| formula | space group | case | method | remark | result | measured |
|---|---|---|---|---|---|---|
| Ru3Zr3Si2Ge | P-62m, no. 189 | ordering with P-62m symmetry, 50% of pairs unlike | r2SCAN meta-GGA | - | unit cell dimension a 6.664 angstrom; lattice parameter c 3.781 angstrom; theoretical density 8.059 g/cc; mean nearest-neighbour distance 2.600 angstrom | - |
| Hg3ZnS2Se2 | Cmm2 | -3% uniaxial strain along [100] | HSE06 hybrid DFT | - | theoretical direct gap Eg,dir 0.579 eV | - |
| Al2GaSb3 | P3m1, no. 156 | - | r2SCAN meta-GGA | - | volume per atom 29.3 Å³ per atom | - |
| Hg2SeTe | I212121 | - | r2SCAN meta-GGA | - | E_f -0.21 eV/atom | - |
| HfAu2Cs2Se4 | C222, no. 21 | - | HSE06 hybrid DFT | - | theoretical direct gap Eg,dir 2.227 eV | - |
| Ga2AlN3 | Cmc2_1, no. 36 | -3% [001] uniaxial strain | GLLB-SC | - | electron band mass 0.26 m_0 | - |
| Cu3YP2 | P-3m1, no. 164 | - | rev-vdW-DF2 | - | D(E) averaged from about 0.2 eV below to about 0.2 eV above EF 0.081 states/eV per atom | - |
| Mg2SnCdTe4 | I-4, no. 82 | - | HSE06 hybrid DFT | - | theoretical band-gap energy 1.40 eV | - |
| FePd3 | Pmmn | spins up-up-down-down | DFT (PBEsol) | - | mean nearest-neighbour distance 2.685 angstrom | - |
| AlScGa4Y2N8 | Amm2, no. 38 | - | BLYP | - | theoretical direct gap Eg,dir 2.069 eV | - |
| Ni2ZnSn4 | R-3m | - | OFR2 | doubtful: it includes the strain energy of another functional's geometry | E_f -0.17 eV/atom | - |
| Sn2BO3Br | P321, no. 150 | - | r2SCAN meta-GGA | - | bulk modulus B0 38 GPa | - |
| Pt5ScSb | P4/mmm, no. 123 | pressurized to 3 GPa | r2SCAN meta-GGA | - | volume change -1.490 % | - |
| Mn4P3 | C2/m, no. 12 | - | PET-OMat-S (machine-learned potential) | - | arithmetic mean of the Voigt and Reuss shear moduli 74.51 GPa; polycrystalline Young's modulus (Hill) 188.7 GPa; VRH Poisson's ratio 0.266; longitudinal wave velocity of the polycrystalline aggregate 6.155 km/s; polycrystalline shear wave velocity 3.475 km/s; θD from elastic constants 502.4 K | - |
| Pb7Nb10 | P-31m, no. 162 | - | HSE06 hybrid DFT | - | D(E) averaged from about 0.4 eV below to about 0.4 eV above EF 0.473 states/eV per atom | - |
| Ni2AuSn2 | P3m1 | - | PET-OMat-S (machine-learned potential) | without LO-TO splitting | ω_max(Γ) 225 cm-1 | - |
| trimanganese silicide | Pm-3n, no. 223 | - | MS-B86bl | - | net spin moment 0.51 μ_B/atom | - |
| PdSrBr6 | R-3, no. 148 | ε = +2% along [1-100], all other strain components zero | DFT-LDA | - | energy difference ΔE with respect to the unstrained lattice 1.843 meV/atom; uniaxial stress σ (positive in tension) 1.020 GPa | - |
| PtCoLaSi2 | P4/nmm, no. 129 | in the LaIrPtSi2 lattice | SevenNet-l3i5 (machine-learned potential) | - | bulk modulus B0 99 GPa | - |
| Hf2W | C2/m | - | r2SCAN meta-GGA | - | volume per atom 19.8 Å³ per atom | - |
| Ti3Co4Pt | R-3m | - | rMS-RPBEl | - | E_f -0.46 eV/atom | - |
| GeTl2S4 | C2/m, no. 12 | - | r2SCAN meta-GGA | - | volume per atom 23.5 Å³ per atom | - |
| molybdenum tetrabromide | C2/m, no. 12 | +1.6% [001] uniaxial strain | r2SCAN+rVV10 | - | net spin moment 0.20 μ_B/atom | - |
| ZnHgMgTe3 | Imm2, no. 44 | sheared by +3.6% between the [010] and [001] axes | r2SCAN meta-GGA | - | electron band mass 0.10 m_0 | - |
| GaAlCu2Se4 | I-4, no. 82 | - | DFT-LDA | doubtful: it includes the strain energy of another functional's geometry | E_f -0.47 eV/atom | - |
| MnS6F2 | C2/m, no. 12 | magnetic moments reversed on every other (110) plane | HSE06 hybrid DFT | - | theoretical band-gap energy 2.48 eV | - |
| PbCdSeTe | P4/nmm, no. 129 | - | r2SCAN meta-GGA | - | optical absorption threshold at 10 per micron 1.550 eV; refractive index n (λ = 193 nm) 1.298; imaginary part of the refractive index at 193 nm 1.644 | - |
| Sn6S5 | C2/m | - | PET-OMat-S (machine-learned potential) | - | E_f -0.31 eV/atom | - |
| W2NbTaC3 | R3m, no. 160 | - | r2SCAN meta-GGA | - | D(E) averaged from about 0.2 eV below to about 0.2 eV above EF 0.424 states/eV per atom | - |
| Al2Ga2S5Se | C2 | +0.75% biaxial strain in the (001) plane | r2SCAN meta-GGA | - | directionally averaged hole effective mass (harmonic mean) 0.661 m_0; energy difference ΔE with respect to the unstrained lattice 1.254 meV/atom; average in-plane stress (tensile positive) 1.528 GPa | - |
| Ni4PdPtFe2 | P4/mmm, no. 123 | - | BEEF-vdW | - | D(E) averaged from about 0.2 eV below to about 0.2 eV above EF 0.796 states/eV per atom; spin polarisation of the electronic states near the Fermi level -62.20 %; highest spin moment of any atom 3.024 μ_B; E_MCA (positive: easy axis, negative: easy plane) 0.049 meV/atom; uniaxial magnetocrystalline anisotropy constant Ku (positive for easy axis) 0.661 MJ/m³; orbital moment m_orb of the most strongly magnetic element 0.068 μ_B | - |
| C13H10N4O5 | C2 | - | PET-MAD-S 1.6+D3(BJ) (machine-learned potential) | - | volume per atom 9.6 Å³ per atom | volume = 9.89 Å³/atom (120 K, diffraction) |